First-principles data

VTaCSe₂ (space group P3m1, trigonal) | rev-vdW-DF2 | DOS within ~0.2 eV of E_F 0.235 states/eV per atom
K₂AuCuSe₂ (space group C2/m, monoclinic) | r²SCAN | volume per atom 31.2 Å3/atom
Na₂ScInCl₆ (space group R3, rhombohedral), R3 order with 50% unlike pairs | r²SCAN (remark: doubtful: it includes the strain energy of another functional's geometry) | energy per atom referenced to the R3-ordered phase with 100% unlike pairs -13.22 meV atom⁻¹
HfMnPtRh (space group F-43m) | r²SCAN | mass per unit volume 13.64 g/cm³ | average nearest-neighbor distance 2.759 Å | a 6.372 Å | mean bond length between the Pt site and its 8 nearest neighbours 2.759 Å
CrAu₄ (space group I4/m, tetragonal) | r²SCAN | net spin moment 0.80 μ_B/atom
Ba₂Cu₄Zn₃Ga (space group P-4m2, tetragonal) | mBEEF (remark: doubtful: it includes the strain energy of another functional's geometry) | formation energy -0.15 eV atom⁻¹
B₂PAs (space group R3m, rhombohedral) | GFN1-xTB (tight binding) | computed E_g^dir 2.780 eV
Ba₂IrCuO₆ (space group I4/m, tetragonal), +1% biaxial strain in the (100) plane | PBEsol (remark: doubtful) | net spin moment 0.31 μ_B/atom
AgCuAuI2Br2 (space group Aem2) | r²SCAN | DOS within ~0.4 eV of E_F 0.800 states/eV per atom | energy per atom referenced to the C2 atomic arrangement 0.736 meV atom⁻¹
rock salt scandium nitride | LDA (remark: without LO-TO splitting) | ω_max(Γ) 320 cm-1 [expt.: ScN (Fm-3m): highest zone-centre phonon 340.7 cm⁻¹ (film, spectroscopic ellipsometry)]
Au₂GeSe₃ (space group Cc, monoclinic) | TASK | direction-averaged hole mass m_h (harmonic mean) 0.801 m_0
LuGaSn₂ (space group P4/nmm, tetragonal) | PBEsol | lowest optical-branch frequency at the BZ center (negative for an imaginary mode) 33.69 cm-1